Calculations on Ti2GeC MAX phase (P63/mmc) with PBEsol, fully quasi-harmonic yield a full-QHA αV/3 at 300 K (PBEsol) of 8.0 ppm/°C. In the lab, it shows a linear thermal expansion coefficient of 10.3 10⁻⁶/K (211 MAX phase, along a, high-temperature diffraction).
Calculations on Na2PtF6 (P321) with r²SCAN, for one domain at 0 K yield an abs(d33) of 0.0 pC/N.
With hybrid DFT (HSE06), we obtain for NaSbO2 (C2/c) a theoretical direct gap Eg^dir of 2.72 eV and a ρ_calc of 4.47 g cm⁻³.
With strained cells' stresses (r²SCAN), we obtain for Cu3TaTe4 (P-43m) (temperature: 300, bands: hse06, carriers: electrons, doping: 19) an AMSET input longitudinal modulus of 65 GPa.
With DFT-PBEsol, we obtain for PaO(IO4) (#33) a V/N of 13.4 Å3/atom.
Calculations on GeF3 (P21) with DFT (r2SCAN) yield a bulk modulus of 18 GPa.
Calculations on AlTi3S6 (#12) with DFT (r2SCAN) yield a theoretical Eg of 0.00 eV.
With QSGW with the vertex, we obtain for LiBeSb (#216) an Eg (QSGW with vertex corrections) of 1.74 eV and a minimum direct band gap from QSGW with vertex corrections of 2.81 eV.
Calculations on NaCuHfS3 (#63) with r²SCAN+rVV10 with independent particles and HSE06's gap, where absorption reaches 1 per μm (remark: by direct transitions alone, 0.09 eV above the indirect gap) yield a photon energy at α = 1 × 10⁴ cm⁻¹ of 1.63 eV.
With DFT (r2SCAN), we obtain for Li2InPb (Fm-3m) a net spin moment of 0.00 Bohr magnetons per atom.
With hybrid DFT (HSE06), we obtain for Cs2BaF4 (#139) a theoretical Eg of 7.05 eV.
With optB86b-vdW, we obtain for LuInS2 (#166) a formation energy of -1.46 eV atom⁻¹.
Calculations on Sm2WSiO8 (#82) with DFT (r2SCAN) yield a ρ_calc of 7.23 g cm⁻³ and an energy relative to the most stable decomposition products of 6 meV atom⁻¹.
Calculations on CrB-type NbB (#63) with PBEsol, at 300 K with vibrations yield a finite-temperature volume V at 300 K (DFT-PBEsol, vibrations included) of 11.31 Å3/atom. As measured, it has a volume of 11.39 Å³/atom (diffraction).
With rev-vdW-DF2, we obtain for HgO (#15) a theoretical direct gap Eg^dir of 1.27 eV.
With DFT (r2SCAN), we obtain for NaHgPO4 (#63) a formation energy of -1.89 eV atom⁻¹.
Calculations on Ca(BF4)2 (#87) with r²SCAN+rVV10 yield a ρ_calc of 2.34 g cm⁻³, an energy relative to the most stable decomposition products of 27 meV atom⁻¹ and an E_coh per atom of 5.45 eV atom⁻¹.
With r²SCAN, from the optical spectrum, we obtain for Ca3Tl5Sb (#193) a Drude plasma energy ħω_p of 3.20 eV.
Calculations on LuTe3 (#63) with isotropic Eliashberg theory in PBEsol yield a superconducting Tc within the isotropic approximation to Eliashberg theory of 0.0 K.
Calculations on BaIr2P2 (#139) with DFT (r2SCAN) yield a V/N of 20.0 Å3/atom. As measured, it has a volume of 19.58 Å³/atom (diffraction).
With r²SCAN+D4, we obtain for Y2(CN2)3 (#12) a net spin moment of 0.00 Bohr magnetons per atom.
With rev-vdW-DF2, we obtain for IBrCl2 (#2) a formation energy of -0.24 eV atom⁻¹.
With r²SCAN+rVV10, we obtain for BeZnH4 (#20) a V/N of 9.1 Å3/atom.
Calculations on LiPt2Be (#225) with DFT-PBEsol yield a resistivity ρ at 300 K of 2.5 μΩ-cm.
Calculations on NaSbTe2 (#166) with DFT-PBEsol yield a ρ_calc of 5.38 g cm⁻³. Experiment gives NaSbTe2 (cubic, Fm-3m) a density of 5.24 g/cm³ (X-ray density, metastable, quenched).
With r²SCAN+rVV10, at 0 K, by one route, we obtain for Sb2O3 (#9) a spontaneous polarization Ps of 54.5 μC/cm2.
With r²SCAN+rVV10, we obtain for Hf2B3Cl (#164) a ρ_calc of 9.52 g cm⁻³, an energy relative to the most stable decomposition products of 44 meV atom⁻¹, an E_coh per atom of 6.88 eV atom⁻¹ and a density of states at the Fermi energy of 0.11 per eV per atom.
Calculations on ThTeO5 (#71) with DFT (r2SCAN) yield a V/N of 14.9 Å3/atom.
Calculations on BiHg2BeF7 (P1) with HSE06, on the structure from r²SCAN yield an electronic contribution to the relative permittivity at the HSE06 level of 3.08.
With DFT-PBEsol, we obtain for Nb12AlGe2Sb (#202) a modulus of elasticity in shear of 60 GPa and a modulus of elasticity of 162 GPa.
Calculations on UV2O8 (Pnma) with r²SCAN, of the electrons alone, at long wavelengths yield a birefringence of 0.132 and a refractive index of 2.100.
With r²SCAN+rVV10, we obtain for CrTh2N3 (Immm) a max. atomic moment of 2.19 Bohr magnetons, a net magnetization of 0.00 T, a magnitude of the spin polarisation P at the Fermi energy of 0.0 % and an energy of the lowest non-ferromagnetic order relative to the ferromagnetic state of -274 meV per magnetic atom.